Calculated properties

Calculations on PbGe4O9 [P-6c2] with MACE-MPA-0 (machine-learned potential) yield an average volume per atom of 14 Å^3/atom. In the lab, PbGe4O9 (C2) shows a volume of 12.59 Å³/atom (diffraction).

Calculations on a platinum-on-iridium substitution (PtIr) in NaPbIrH6 [F-43m] (1 of 4 replaced) with r²SCAN yield a computed HOMO-LUMO gap of 0.000 eV.

Calculations on the (101) surface of Ti2MoGa2 [P4/mbm] (12.1 Å film) with GGA-PBEsol yield a surface energy per unit area of 2.2 J/m2.

Calculations on K2LiAgTiS4 [P1] with HSE (remark: doubtful: it includes the strain energy of another functional's geometry) yield a formation energy referenced to the P1 phases of K2Ag2TiS4 and K2Li2TiS4 of 6.119 meV per atom.

With vdW-DF-C09, we obtain for W2C [P-31m] a density of states N(E) averaged over approximately EF ± 0.4 eV of 0.551 states/eV per atom.

With GGA-PBEsol, we obtain for a cobalt-on-rhodium substitution (CoRh) in RhCu2In [P4/mmm] (1 of 8 replaced) a density of states N(E) averaged over approximately EF ± 0.4 eV of 0.339 states/eV per atom.

Calculations on WSSe [Pnnm] with rev-vdW-DF2 yield an average volume per atom of 19 Å^3/atom.

Calculations on a film with its surfaces parallel to the (10-10) planes of ScZr8 (t_film ≈ 7 Å, surface ∥ parent {11-20}_hex, Hf replacing the outermost Zr) with HSE yield a density of states N(E) averaged over approximately EF ± 0.2 eV of 1.302 states/eV per atom.

Calculations on YHf4Ru5 [P4/mmm] with GGA-PBEsol (remark: without LO-TO splitting) yield a highest optical phonon frequency at Γ of 226 cm⁻¹.

With GGA-PBEsol, we obtain for a neutral silver vacancy defect (VAg) in CaAu10Ag2 [P-1] (supercell size: 26 atoms, reference: pure elements) an E_form of 0.8 eV.

With GGA-PBEsol, we obtain for Nb substituting for Ta (next to 12 Co, 3 Ta and 1 W) in Ta2WMoCo8 [P3m1] (1 in 6) a substitutional energy of 0.2 eV.

Calculations on GeO2(100) surface [Pnma] (9.7 Å thick layer) with r²SCAN yield an E_vac − E_CBM of 4.1 eV.